DFT results

When trigonal Ga3B3N4Sb2 in P3m1 is calculated with rev-vdW-DF2, the DOS near EF (about ±0.4 eV) is 0.193 states/eV per atom.

We ran DFT (PBE) on monoclinic Ti2VCN2 in C2/m (C2/m atomic arrangement) and found that its DOS near EF (about ±0.4 eV) is 0.441 states/eV per atom and its total energy with respect to the Immm-ordered phase is -3.656 meV/atom.

When monoclinic Nb3CN2 in C2/m is calculated with DFT (PBE), the DOS near EF (about ±0.4 eV) is 0.389 states/eV per atom, the Hill-averaged shear modulus GH is 155.3 GPa, the E_Hill is 396.8 GPa, the Voigt-Reuss-Hill Poisson ratio ν_VRH is 0.277, the longitudinal wave velocity of the polycrystalline aggregate is 7.927 km s⁻¹ and the aggregate shear-wave velocity VS is 4.400 km s⁻¹.

When simple cubic Sb (initialized in Pm-3m symmetry) is calculated with vdW-DF, the DOS near EF (about ±0.4 eV) is 0.559 states/eV per atom and the energy relative to the R-3m phase is 0.00 meV/atom.

When tetragonal Mo3P in I-42m (+1.6% strain applied along the [100] axis) is calculated with DFT (PBEsol), the DOS near EF (about ±0.4 eV) is 0.693 states/eV per atom, the strain energy is 2.895 meV/atom and the uniaxial stress (tension positive) is 3.970 GPa.

When kagome LuMn6Sn6 in P6/mmm (under biaxial strain of +2% in the (0001) plane) is calculated with DFT-LDA, the DOS near EF (about ±0.4 eV) is 0.645 states/eV per atom, the electron spin polarization in an energy window around EF is -5.48 %, the maximum site-projected spin moment is 2.054 Bohr magnetons, the strain energy is 12.11 meV/atom and the direction-averaged in-plane stress σip (positive for tension) is 5.789 GPa. Measurements on unstrained LuMn6Sn6 (P6/mmm) find an ordered moment of 2.15 μB (for Mn, 2 K, neutron diffraction).

We ran DFT (PBEsol) on RbFe2Bi2 in I4/mmm (spins alternating (100) planes) and found that its DOS near EF (about ±0.4 eV) is 0.896 states/eV per atom, its maximum site-projected spin moment is 2.309 Bohr magnetons and its total energy with respect to the ferromagnetically initialised solution is 244.2 meV per Fe atom.

When hexagonal HfZrPd2Al2 in P-62m is calculated with DFT (PBE), the DOS near EF (about ±0.4 eV) is 0.495 states/eV per atom.